Simulation summary

Q: What does r²SCAN give for CaHfPd2 (P4/mmm)?
A: The average volume per atom is 20.2 Å³ per atom.

Task: estimate the r²SCAN result for LuRuSi (P4/nmm).
Answer: average volume per atom 18.3 Å³ per atom

Q: What does r2SCAN+rVV10 give for tetragonal HfW2Au intermetallic (P4/nmm, No. 129)?
A: The average volume per atom is 17.1 Å³ per atom.

Task: estimate the PBEsol result for orthorhombic cesium zinc sulfide Cs2Zn3S4 (Ibam, No. 72).
Answer: average volume per atom 24.7 Å³ per atom

Task: estimate the r2SCAN+rVV10 result for monoclinic B4O5S (P2_1/m, No. 11).
Answer: average volume per atom 12.2 Å³ per atom

Q: What does vdW-DF-cx give for Ruddlesden–Popper Cs2SnI2Cl2 (I4/mmm, No. 139)?
A: The average volume per atom is 41.6 Å³ per atom.

Task: estimate the r²SCAN result for monoclinic Li4(SO4)S (C2, No. 5).
Answer: average volume per atom 13.1 Å³ per atom

Q: What does r2SCAN+rVV10 give for wurtzite magnesium telluride (P6_3mc, No. 186)?
A: The average volume per atom is 33.4 Å³ per atom.
In experiments on MgTe (P63mc), the volume is 33.00 Å³/atom (diffraction).

Task: estimate the r²SCAN result for tetragonal calcium nickel boride CaNi2B2 (I4/mmm, No. 139).
Answer: average volume per atom 12.3 Å³ per atom

Q: What does r2SCAN+rVV10 give for orthorhombic tungsten trioxide (Pnma, No. 62)?
A: The average volume per atom is 12.2 Å³ per atom.
Measurements on WO3 (P21/c) find a volume of 13.24 Å³/atom (diffraction).

Q: What does r²SCAN give for hexagonal ThRuAl intermetallic (P-62m, No. 189)?
A: The average volume per atom is 20.2 Å³ per atom.

Q: What does LDA give for Ca5Pd2Bi (I4/mcm)?
A: The average volume per atom is 26.4 Å³ per atom.

Task: estimate the r²SCAN result for Os3IrB4 (Pmm2).
Answer: average volume per atom 10.4 Å³ per atom

Task: estimate the r2SCAN+rVV10 result for trigonal MnICl (P3m1, No. 156).
Answer: average volume per atom 27.8 Å³ per atom

Task: estimate the r²SCAN result for tetragonal Cu5Be2In intermetallic (P4/mmm, No. 123).
Answer: average volume per atom 11.7 Å³ per atom

Q: What does r²SCAN give for cubic BaAuBi intermetallic (F-43m, No. 216)?
A: The average volume per atom is 33.7 Å³ per atom.
When BaAuBi (P63/mmc) is measured, the volume is 31.84 Å³/atom (diffraction).